Calculated properties

Crystal	Symmetry	Case	Method	Remark	Result	measured
tetragonal Ca2O6SnZr	I4/m, #87	-	PBEsol	-	mass per unit volume 5.032 g cm⁻³; avg. NN distance rNN 2.125 Å; cell length a 5.601 Å; c-axis lattice parameter 8.123 Å; average Ca-site bond length (8 nearest neighbors) 2.633 Å	-
rhombohedral Ge3Si7	R3m, #160	+0.8% (010) biaxial strain	PBEsol	-	c-axis lattice parameter 48.08 Å; mass per unit volume 3.253 g cm⁻³; avg. NN distance rNN 2.384 Å; d_min(Si–first shell) 2.364 Å; longest Si–neighbour distance in the first coordination sphere 2.425 Å; strain perpendicular to the (010) plane -0.394 %	-
GeZr3O8	C222	on the lattice of HfZr3O8	PBE	-	calculated minimum direct band gap 3.227 eV	-
ZrTi3O8	P2/m	-	PBE	-	calculated minimum direct band gap 2.075 eV	-
SSeSn	-	two-dimensional (2D) nanosheet, +1.6% in-plane biaxial strain	PBE+rVV10L	doubtful	conduction band minimum below the vacuum level 5.51 eV	-
cubic CIn	Fm-3m, #225	with the lattice vectors of InN	SCAN	-	calculated energy band gap 0.00 eV	-
B2 AlRh	Pm-3m, #221	-	PBE	-	bulk elastic modulus 196 GPa	-
trigonal Cd3Pb3Se2Te4	P3m1, #156	-	PBE	-	volume per atom 39.5 Å^3/atom	-
monoclinic MoN2W	Cc, #9	-1% (001) biaxial strain	PBE	-	calculated energy band gap 0.00 eV	-
hexagonal Fe3SSe2	P6_3/mmc, #194	-	PBE	-	mass per unit volume 6.445 g cm⁻³; avg. NN distance rNN 2.427 Å; cell length a 3.722 Å; c-axis lattice parameter 15.36 Å	-
cubic Se	Pm-3m, #221	+2.4% (001) biaxial strain	PBEsol	-	volume per atom 22.4 Å^3/atom	unstrained Se (P21/c): volume 29.81 Å³/atom (299 K, diffraction)
tetragonal B4CoIr10Mg4Ni	P4/m, #83	-1.2% (001) biaxial strain	PBEsol	-	strain perpendicular to the (001) plane 0.827 %	-
monoclinic AlN3Nb2	C2/m, #12	-	PET-MAD-S 1.6 (machine-learned potential)	-	volume per atom 10.0 Å^3/atom	-
GePbCSn	P-4m2	-2.4% biaxial strain in the (001) plane, other dimensions held	LDA	doubtful	mean density of states in a window of roughly ±0.2 eV centred on EF 0.216 states/eV per atom	-
trigonal Co7GeSi	P3m1, #156	-	PET-OMat-S (machine-learned potential)	-	volume per atom 11.1 Å^3/atom	-
trigonal AgPd	P3m1, #156	-1.2% (11-20) biaxial strain	PBE	-	cell length a 2.830 Å; c-axis lattice parameter 9.263 Å; mass per unit volume 10.94 g cm⁻³; avg. NN distance rNN 2.807 Å; d_min(Pd–first shell) 2.787 Å; longest Pd–neighbour distance in the first coordination sphere 2.885 Å	-
hexagonal MoNbSe2Te2	P-6m2, #187	at 4.5 GPa	LDA	-	volume per atom 20.3 Å^3/atom	-
hexagonal NZr	P6_3/mmc, #194	-1% (11-20) biaxial strain	r2SCAN	-	volume per atom 11.9 Å^3/atom	unstrained NZr (Fm-3m): volume 11.99 Å³/atom (diffraction)
Y2Fe5Ni5	Amm2	+1% biaxial strain in the (001) plane	PBE	-	net magnetization 1.14 μB/atom	-
tetragonal CdO2Zn	P4/mmm, #123	-	RPBE	doubtful	mean density of states in a window of roughly ±0.2 eV centred on EF 0.034 states/eV per atom	-
monoclinic HfSSe	C2/m, #12	+0.75% [010]/[001] shear strain	HSE06@PBE	-	calculated energy band gap 1.17 eV	-
orthorhombic FeMnNi2P2	Pmn2_1, #31	uniaxial strain ε = +2% along [100]	r2SCAN	-	net magnetization 0.81 μB/atom	-
B2Mo5Si T2 phase	-	-	r2SCAN	doubtful: it includes the strain energy of another functional's geometry	ΔHf -0.42 eV per atom	-
orthorhombic S3SeW2	Pmc2_1, #26	-	LDA	doubtful: it includes the strain energy of another functional's geometry	ΔHf -0.96 eV per atom	-
Al2SeTe	-	two-dimensional (2D) nanosheet, -1% in-plane biaxial strain	PBE0@PBE	doubtful	E_vac − E_VBM 6.20 eV	-
SnP3	R-3m	-	PBE	-	ΔHf -0.03 eV per atom	-
CrMn2GaN	P4/mmm	P4/mmm order with 33% unlike pairs	PW91	doubtful: it includes the strain energy of another functional's geometry	energy relative to the ordered Pmm2 structure -1.121 meV atom⁻¹	-
monoclinic O5SnW	Pm, #6	-	PBE	doubtful	harmonic average of the effective mass of holes over crystal directions 2.050 m_e	-
monoclinic HfPtS4	P2/m, #10	uniaxial strain ε = -1.5% along [001]	revTPSS	-	calculated energy band gap 0.65 eV	-
rhombohedral Ge7Si3	R3m, #160	-	PBE	-	harmonic average of the effective mass of holes over crystal directions 0.074 m_e	-
trigonal As2Ga3P	P3m1, #156	-	revPBE	-	calculated energy band gap 0.44 eV	-
monoclinic Te4TiZr	P2/m, #10	-	rev-vdW-DF2	-	mass per unit volume 6.387 g cm⁻³; avg. NN distance rNN 2.810 Å; cell length a 6.580 Å; unit-cell parameter b 3.837 Å; c-axis lattice parameter 6.688 Å; lattice angle β of the conventional cell 90.11 degrees	c = 6.55 Å (X-ray diffraction, on the paper's own axes)